Computed values

Formula, Symmetry, System, Theory, Remark, Result, measured
W2HfTa, Fm-3m, on the lattice of TaNbW2, r²SCAN, -, calculated band gap 0.00 eV, -
MoAl6O12, R-3, -, GGA-PBEsol, -, bulk modulus 227 GPa, -
Nb4TiC4, I4/m, -2% uniaxial strain along [110], GGA-PBEsol, -, volume 11.8 Å³ per atom, -
MgMnNb6, Pm-3, -0.8% uniaxial strain along [111], HSE, -, calculated band gap 0.00 eV, -
MnRbP, P4/nmm, -, rev-vdW-DF2+SOC, -, "largest orbital moment on one atom, in size 0.006 μB", -
Bi2ZnNi9, P4/mmm, -, PBEsol+DMFT, -, calculated band gap 0.00 eV, -
AgPtIr2Mo4, Pmm2, -, SevenNet-0 (machine-learned potential), -, formation energy -0.17 eV per atom, -
Ga2Zr3, P4/mbm, -, PET-OMAD-S (machine-learned potential), -, formation energy -0.59 eV per atom, -
Zn2Ir4TiHf, I-4m2, -, PET-OMat-S (machine-learned potential), -, volume 15.1 Å³ per atom, -
Fe2CrMn5Mo4, C2/m, -, SevenNet-l3i5 (machine-learned potential), -, bulk modulus 207 GPa, -
PuKCO5, P6_3/mmc, -, GGA-PBEsol, -, net magnetic moment 0.38 μB per atom, -
Cu2ErMg, Fm-3m, -, r²SCAN, not the ground state, elastic constant C12 58.23 GPa; elastic constant C44 29.51 GPa; largest spin moment on one atom 2.933 μB; Poisson's ratio (Hill average) 0.336; longitudinal speed of sound in a polycrystal 3.859 km/s; transverse speed of sound in a polycrystal 1.919 km/s, -
V6CO2, P-31m, -, GGA-PBEsol, -, elastic constant C33 377.7 GPa; elastic constant C44 136.6 GPa; Poisson's ratio (Hill average) 0.321; longitudinal speed of sound in a polycrystal 8.004 km/s; transverse speed of sound in a polycrystal 4.109 km/s; elastic Debye temperature 627.4 K, -
VW2S4Te2, P3m1, -, DFT-LDA, doubtful: the smearing may have much effect on the result, net magnetic moment 0.06 μB per atom, -
ordered WGe0.5Sn1.5, Cm, +2.25% shear strain between [010] and [001], revTPSS, -, calculated band gap 0.00 eV, -
YLa3Mg2O8, Amm2, -, LAK, doubtful: it includes the strain energy of another functional's geometry, formation energy -3.50 eV per atom, -
Cd2HgZnTe4, Cm, +1.5% shear strain between [001] and [010], HSE, -, calculated band gap 1.11 eV, -
RuTeSe, P2/m, -, r²SCAN, -, formation energy -0.38 eV per atom, -
MoW5Ta, Fmm2, -, EAM (force field), -, shear modulus (Hill average) 135.4 GPa; Young's modulus (Hill average) 350.9 GPa; Poisson's ratio (Hill average) 0.295; longitudinal speed of sound in a polycrystal 5.144 km/s; transverse speed of sound in a polycrystal 2.772 km/s; elastic Debye temperature 364.9 K, -
RuBa3O5, Immm, -, r²SCAN, -, density of states within about 0.2 eV of the Fermi level 0.220 states/eV per atom; spin polarisation near the Fermi level -94.91 %; largest spin moment on one atom 1.426 μB, -
Cd2HgS2Te, P3m1, -, PET-OMAD-S (machine-learned potential), -, volume 27.8 Å³ per atom, -
SO2, Aea2, +0.8% uniaxial strain along [100], HSE06+D3, doubtful: two programs disagree under rev-vdW-DF2, lattice constant c 6.264 Å, "SO2 (Aea2): a = 6.07, b = 5.94, c = 6.14 Å (143 K, diffraction, on the paper's own axes)"
Ga2Y, Cmcm, -, GGA-PBEsol, -, volume 20.6 Å³ per atom, Ga2Y (P6/mmm): volume = 21.10 Å³/atom (diffraction)
B2 PdMn, Pm-3m, -2% biaxial strain in the (111) plane, WC, not the ground state, "density of states within about 0.2 eV of the Fermi level 0.599 states/eV per atom; spin polarisation near the Fermi level -56.11 %; largest spin moment on one atom 3.745 μB; energy relative to the unstrained cell 12.19 meV/atom; mean in-plane stress, positive in tension -6.616 GPa", "unstrained PdMn (CuAuI type, P4/mmm): ordered moment = 4.4 μB (for Mn, 298 K, neutron diffraction)"